DFT results

r2SCAN gives Ag3CuNi2Sn2 (P-4m2) (+1.6% uniaxial strain along [100], other dimensions held) a density of states within about 0.2 eV of the Fermi level of 0.426 states/eV per atom.
PBE predicts that zinc-blende Si0.5Ge0.5 has a shear modulus (Hill average) of 55.89 GPa, a Young's modulus (Hill average) of 133.9 GPa, an elastic constant C11 of 130.1 GPa and an elastic constant C44 of 67.55 GPa.
PBEsol predicts that half-Heusler HfNiSi (under biaxial strain of -1.5% in the (001) plane) has an energy relative to the unstrained cell of 7.680 meV/atom and a mean in-plane stress, positive in tension of -5.052 GPa.
PBE+D3(BJ) gives ZrPt3Se5Te3 (P3m1) (under biaxial strain of -1% in the (0001) plane) a lattice constant a of 3.825 Å, a lattice constant c of 21.36 Å, a density of 8.920 g/cm³, a mean distance to the nearest neighbour of 2.622 Å, a shortest distance from Se to its first shell of neighbours of 2.534 Å and a longest distance from Se to its first shell of neighbours of 2.716 Å.
PBEsol gives TaMoGe2Si2 (Cm) an energy of formation of -0.39 eV per atom.
PBE predicts that Sr2HfTiO6 (P4/m) has a mean electron mass of 0.67 electron masses.
MACE-MPA-0 (machine-learned potential) predicts that ordered Ga0.5Al0.5Sb (P-4m2) has a bulk modulus of 52 GPa.
PBE predicts that Li2SnF6 (lithium hexafluorostannate) (P-31m) (uniaxial [11-20] strain of -0.5%) (remark: without LO-TO splitting) has a top optical phonon of 532 cm⁻¹.
r2SCAN gives VMoP2 (P3m1) a density of 6.250 g/cm³, a mean distance to the nearest neighbour of 2.405 Å, a lattice constant a of 3.188 Å, a lattice constant c of 12.61 Å and a mean distance from the P site to its 6 nearest neighbours of 2.424 Å.
MACE-MPA-0 (machine-learned potential) gives Ti4Co7Al6 (Im-3m) a bulk modulus of 157 GPa.
PET-OMat-S (machine-learned potential) gives HfMo2N3 (P-3m1) a bulk modulus of 291 GPa.
In the lab, unstrained FeN (F-43m) shows a volume of 9.99 Å³/atom (diffraction). r2SCAN predicts that zinc-blende FeN (F-43m) (-2.4% biaxial strain in the (001) plane) has a volume of 9.2 Å³ per atom.